DFT (PBEsol) gives CuSnF6 (P-1, #2) (-3% [010] uniaxial strain) a largest on-site spin moment of 0.752 Bohr magnetons, a strain energy Es of 0.923 meV/atom and a uniaxial stress (tension positive) of -0.737 GPa.

HSE06 hybrid DFT gives CsRhF6 (R-3, #148) a largest on-site spin moment of 1.200 Bohr magnetons.

PBE0 gives La2GaFeO6 (R-3, #148) (remark: not the ground state) a largest on-site spin moment of 4.153 Bohr magnetons.

r2SCAN+D3(BJ)-ATM predicts that VCl2 (C2/m, #12) (shear strain of +1.5% between the [010] and [001] directions) has a largest on-site spin moment of 2.565 Bohr magnetons, a strain energy Es of 0.103 meV/atom and a τ of 0.104 GPa.

mBJ gives NaLi2MoF6 (R-3) (-3% uniaxial strain along [0001]) a largest on-site spin moment of 2.736 Bohr magnetons.

r2SCAN+D3(BJ) predicts that MoVSe4 (P-6m2, #187) has a largest on-site spin moment of 1.092 Bohr magnetons.

HISS predicts that Sc2NbVO7 (Cm, #8) has a largest on-site spin moment of 1.577 Bohr magnetons.

HSE06 hybrid DFT predicts that AgCuF6 (R-3, #148) (+1.2% biaxial strain parallel to (11-20)) has a largest on-site spin moment of 1.245 Bohr magnetons, a strain energy Es of 1.174 meV/atom and an average in-plane stress (σxx + σyy)/2 (tensile > 0) of 1.193 GPa.

HSE06+D3(BJ) predicts that MoVS2Se2 (P3m1) (at 2 GPa) has a largest on-site spin moment of 1.044 Bohr magnetons.

LAK gives Ba2CrNbSO5 (I4mm, #107) (remark: not the ground state) a largest on-site spin moment of 2.839 Bohr magnetons.

optPBE-vdW gives RbNiAsF6 (P3, #143) a largest on-site spin moment of 1.665 Bohr magnetons.

AM05 predicts that BaSrIrNiO6 (F-43m, #216) has a largest on-site spin moment of 1.645 Bohr magnetons.

DFT-LDA predicts that CuAgCoBr4 (I-4) (+1.5% uniaxial strain along [110]) has a largest on-site spin moment of 2.381 Bohr magnetons.

r2SCAN+D3(BJ) predicts that TbSBr (Pmmn, #59) (remark: not the ground state) has a largest on-site spin moment of 5.806 Bohr magnetons.

Experiment gives FeGaO3 (Pna21) an ordered moment of 4.5 μB (for Fe, Fe2 site). PBEsol+SOC gives FeGaO3 (P63/mmc, #194) (remark: not the ground state) a largest on-site spin moment of 4.041 Bohr magnetons and a maximum absolute local orbital moment of 0.021 Bohr magnetons.

HSE06 hybrid DFT gives MgMoF6 (R-3, #148) a largest on-site spin moment of 1.287 Bohr magnetons.

r2SCAN+SOC gives OsHBr6 (C2/m) a largest on-site spin moment of 1.743 Bohr magnetons and a maximum absolute local orbital moment of 0.024 Bohr magnetons.

In experiments on unstrained FeC2N2S2 (C2/m), the ordered moment is 4.95 μB (for Fe, 10 K, neutron powder diffraction). HISS gives FeC2N2S2 (C2/m, #12) (-1.5% [100] uniaxial strain) (remark: not the ground state) a largest on-site spin moment of 3.484 Bohr magnetons.

HSE06+D3(BJ) predicts that RhO2F6 (P-1) has a largest on-site spin moment of 1.465 Bohr magnetons.

TASK predicts that hexagonal Gd2O3 (P-3m1) has a largest on-site spin moment of 6.746 Bohr magnetons.

rVV10 gives VS2 (P63/mmc, #194) (fixed NbS2 cell) a largest on-site spin moment of 1.013 Bohr magnetons.

HSE06 hybrid DFT predicts that NiSiO3 (R-3, #148) (uniaxial ε_[0001] = -2.25%, ε⊥ = 0) has a largest on-site spin moment of 1.733 Bohr magnetons, a strain energy Es of 5.697 meV/atom and a uniaxial stress (tension positive) of -9.462 GPa.

HSEsol predicts that Ti2CoGa (F-43m, #216) (remark: doubtful) has a largest on-site spin moment of 1.470 Bohr magnetons.

HSE06 hybrid DFT predicts that PdNiBr6 (R-3, #148) (remark: not the ground state) has a largest on-site spin moment of 1.559 Bohr magnetons.